DFT results

WMoS2Se2 (space group P3m1, No. 156), neutral Mo_{W}, vs. pure elements, 24 atoms/cell by LDA (remark: doubtful: it includes the strain energy of another functional's geometry) → formation enthalpy -0.37 eV
CoSbS (space group P2_13, No. 198), neutral Sb_{Co}, cell size N_atoms = 24 by HSE06 → calculated width of the largest electronic gap close to E_F 0.702 eV, calculated E_LUMO − E_HOMO 0.702 eV; vs experiment: undoped CoSbS (pararammelsbergite type, Pbca): band gap 0.5 eV (thermal gap, from data above 600 K, resistivity vs temperature)
Pb2SSe (space group Pmn21), (100) surface, 8.6 Å film by HSE06 → calculated energy gap 1.58 eV; vs experiment: bulk PbS0.5Se0.5 (alloy, Fm-3m): band gap 0.33 eV (300 K)
SnGe2Si2 (space group Cm, No. 8), neutral V_{Si} (next to 3 Ge and 1 Si), cell size N_atoms = 30 by PBEsol → calculated E_LUMO − E_HOMO 0.000 eV
Ba2Pd4Bi3As (space group I4mm, No. 107) by r2SCAN → calculated density 8.769 g/cm3, mean nearest-neighbour (NN) spacing 2.832 angstrom, a 6.470 angstrom, lattice parameter c 12.69 angstrom, average distance between As and its 6 nearest neighbours 2.770 angstrom, average distance between Bi and its 6 nearest neighbours 2.925 angstrom
(11-20) Hg4ZnSe5 surface (space group R3m, No. 160), thickness t = 6.5 Å by PBE → electron affinity χ 4.61 eV
(010) orthorhombic PtSi surface, thickness t = 7.2 Å by optB88-vdW → D(E) averaged from about 0.4 eV below to about 0.4 eV above E_F 0.393 states/eV per atom
TaNbC2 (space group Pmma), neutral Nb-on-Ta antisite, 32-atom cell, from the pure elements by PBEsol → formation enthalpy 0.10 eV
BeCd4Zn3Te8 (space group Pm), neutral Zn vacancy (site 1 of 3), 32-atom cell, from the pure elements by PET-OMAD-S (machine-learned potential) → formation enthalpy 2.01 eV
(11-20) SbPbAsO6 surface (space group P312, No. 149), thickness t = 7.8 Å by PBEsol (remark: doubtful: it includes the strain energy of another functional's geometry) → surface formation energy 0.93 J m-2
AsI3 (space group P-31m, No. 162), isolated sheet, 2-layer stack by HSE06+D3(BJ) → electron affinity χ 3.90 eV
BiFeO2S (space group P4mm, No. 99) by HSE06 → calculated width of the largest electronic gap close to E_F 2.461 eV, calculated E_LUMO − E_HOMO 2.461 eV, largest local spin magnetic moment μ_spin 3.882 μB
(100) NbSiAs surface (space group P4/nmm, No. 129), thickness t = 7.0 Å by r2SCAN (remark: doubtful: it includes the strain energy of another functional's geometry) → surface formation energy 1.98 J m-2
GeTiO3 (space group R-3, No. 148) by rev-vdW-DF2 → volume 14.1 Å³/atom
Pb7S2Te5 (space group C2/m, No. 12) by PBEsol → a 7.699 angstrom, lattice parameter b 4.445 angstrom, lattice parameter c 25.50 angstrom
Ga2Te5 (space group I4/m), Sn substituting for Ga, 1 in 8 by r2SCAN → ΔE_sub 1.12 eV